Calculated properties

Within PET-OMAD-S (machine-learned potential), C4 Hf1 Si3 (P3m1, trigonal) (remark: without LO-TO splitting) is found to have an ω_max(Γ) of 892 cm-1. Ge1 Mg1 N2 (R3m, rhombohedral) ((0001)-plane biaxial strain: -0.75%) was studied in PET-OMat-S (machine-learned potential) (remark: without LO-TO splitting), where its ω_max(Γ) equals 791 cm-1. Hf1 O8 Zr3 (P4̄2m, tetragonal) was studied in r2SCAN (remark: without LO-TO splitting), where its ω_max(Γ) equals 720 cm-1. GaInSb2 (P3m1) was studied in revPBE (remark: without LO-TO splitting), where its ω_max(Γ) equals 196 cm-1. Within PBE, tetragonal scheelite NaO₄I (external pressure of 12 GPa) (remark: without LO-TO splitting) is found to have an ω_max(Γ) of 830 cm-1. As measured, NaO4I (I41/a) at ambient pressure has a highest zone-centre phonon of 847.3 cm⁻¹ (powder, 293 K, Raman). Ge1 Hf2 O8 Si1 (I4̄, tetragonal) was studied in MACE-MPA-0+D3(BJ) (machine-learned potential) (remark: without LO-TO splitting), where its ω_max(Γ) equals 820 cm-1. Mg1 S4 Zn3 (P3m1, trigonal) was studied in PBEsol (remark: without LO-TO splitting), where its ω_max(Γ) equals 390 cm-1. Al5 Cu1 (R3̄c, rhombohedral) was studied in MACE-MPA-0 (machine-learned potential) (remark: without LO-TO splitting), where its ω_max(Γ) equals 293 cm-1. Mg1 O3 Ti1 (C2/m, monoclinic) (under biaxial strain of +4.5% in the (001) plane, other dimensions fixed) was studied in MACE-MPA-0+D3(BJ) (machine-learned potential) (remark: without LO-TO splitting), where its ω_max(Γ) equals 781 cm-1. In the lab, unstrained Mg1 O3 Ti1 (R-3) shows a highest zone-centre phonon of 714 cm⁻¹ (powder, 293 K, Raman spectroscopy). Within MACE-MPA-0 (machine-learned potential), CoPt2NiSi4 (Pm) (remark: without LO-TO splitting) is found to have an ω_max(Γ) of 382 cm-1. Within MACE-MPA-0 (machine-learned potential), Zn2TiSiO6 (R3) (remark: without LO-TO splitting) is found to have an ω_max(Γ) of 770 cm-1. Within PBEsol, Cd1 Te1 (under uniaxial strain of -1% in the [111] direction) (remark: without LO-TO splitting) is found to have an ω_max(Γ) of 143 cm-1. Experimentally, unstrained Cd1 Te1 (F-43m) has a highest zone-centre phonon of 141 cm⁻¹ (Raman scattering).